First-principles data

Compound & Symmetry & System & Theory & Result & experiment \\
\hline
rhombohedral gallium(II) sulfide (GaS) & R$\bar{3}$m & strained +3.38% in shear between [1$\bar{1}$00] and [0001] & LDA & calculated lowest direct band-gap energy E$_{dir}$ 1.419 eV & GaS (3-layer polytype, R-3m): band gap 2.55 eV (film, room-temperature photoluminescence) \\
cubic TaIrSi & F$\bar{4}$3m & uniaxial strain ∥ [111]: -4.5% & PBEsol & calculated lowest direct band-gap energy E$_{dir}$ 1.115 eV & - \\
NbO10P2Sb & No. 99 & - & HSE06 & calculated lowest direct band-gap energy E$_{dir}$ 3.363 eV & - \\
triclinic Al$_4$Se$_4$BrClI$_2$ & P1 & keeping the Al$_4$Te$_4$BrClI$_2$ lattice & HSE06+D3(BJ) & calculated lowest direct band-gap energy E$_{dir}$ 2.797 eV & - \\
monoclinic fluorosulfuryl azide (N$_3$SO$_2$F) & Cc & - & HSE03 & calculated lowest direct band-gap energy E$_{dir}$ 5.890 eV & - \\
PtZr2S3Se3 & P3m1 & - & HSE06+D3(BJ) & calculated lowest direct band-gap energy E$_{dir}$ 1.373 eV; hole effective mass (harmonic mean over directions) 0.518 m_e; polycrystalline shear modulus in the Voigt-Reuss-Hill approximation 36.40 GPa; Hill-averaged Young's modulus 88.08 GPa; single-crystal elastic constant C11 159.5 GPa; single-crystal elastic constant C12 36.11 GPa & - \\
monoclinic Sr$_2$YAlAg$_2$Se$_6$ & Cm & - & HSE06 & calculated lowest direct band-gap energy E$_{dir}$ 1.487 eV & - \\
pyrite-type platinum diphosphide & Pa$\bar{3}$ & - & HSE06 & calculated lowest direct band-gap energy E$_{dir}$ 2.196 eV & - \\
monoclinic La$_4$Ge$_2$Br$_3$Cl & Cm & - & r2SCAN+D3(BJ) & calculated lowest direct band-gap energy E$_{dir}$ 0.614 eV & - \\
cubic Ba$_2$YAsO$_6$ & Fm$\bar{3}$m & - & GW (G0W0@HSE06) & calculated lowest direct band-gap energy E$_{dir}$ 6.299 eV & - \\
cubic beryllium peroxide (BeO$_2$) & Pa$\bar{3}$ & - & LDA & calculated lowest direct band-gap energy E$_{dir}$ 4.352 eV & - \\
AgHfNbO5 & C2/c & - & LDA & calculated lowest direct band-gap energy E$_{dir}$ 2.310 eV & - \\